formula & space group & method & formation energy [eV/atom] & measured \\
\hline
CoFeAs$_4$ & P2/m, no. 10 & r2SCAN & -0.21 & - \\
Al$_2$Co$_3$Si & P4/mmm, no. 123 & PBEsol & -0.63 & - \\
CoTi$_2$ & Fd$\bar{3}$m, no. 227 & r2SCAN & -0.21 & - \\
SrLi$_2$Br$_4$ & C2/m, no. 12 & r²SCAN+rVV10 & -1.98 & - \\
Ba3ZnSi3 & Imm2 & r2SCAN & -0.49 & - \\
Ba$_3$BO$_3$P & P6$_3$/mmc, no. 194 & r²SCAN+rVV10 & -2.54 & - \\
TiHf$_2$N$_3$ & P6$_3$mc, no. 186 & r2SCAN & -1.88 & - \\
Rh$_2$CoMn$_3$As$_3$ & Amm2, no. 38 & r2SCAN & -0.44 & - \\
C36 ZrFe2 & P63/mmc & r2SCAN & -0.20 & ZrFe2 (Fd-3m): formation enthalpy -0.259 eV per atom (give or take 0.021, at 298 K, from a review of thermodynamic studies) \\
1T-VS$_2$ & - & r²SCAN+rVV10 & -1.04 & - \\
MgHf & P4/nmm & optB86b-vdW & 0.01 & - \\
monoclinic GeAs & - & rev-vdW-DF2 & -0.04 & - \\
GePN3 & Cc & r2SCAN & -0.27 & - \\
SnNa$_4$O$_4$ & P$\bar{1}$, no. 2 & r2SCAN & -1.71 & - \\
Mg$_2$FeO$_5$B ludwigite & - & HSE06 & -2.49 & - \\
AgBa$_2$O$_3$ & Immm, no. 71 & r2SCAN & -2.05 & - \\
SrTa2N4 & Cmcm & r2SCAN & -1.31 & - \\
ZnInAsSe & R3m & r²SCAN+rVV10 & -0.55 & - \\
Cu2InGaS4 & I-42m & r²SCAN+rVV10 & -0.67 & - \\
Ti$_3$Zr$_2$Ge$_4$ & P2$_1$/c, no. 14 & r2SCAN & -0.89 & - \\
RhMoTi$_3$ & I4mm, no. 107 & r2SCAN & -0.42 & - \\
TiCr$_2$Se$_4$ & Cm, no. 8 & r2SCAN & -0.99 & - \\
Al$_8$Fe$_4$Tb & I4/mmm, no. 139 & r2SCAN & -0.38 & - \\
ordered In$_{0.75}$Al$_{0.25}$N & Cm, no. 8 & r2SCAN & -0.41 & - \\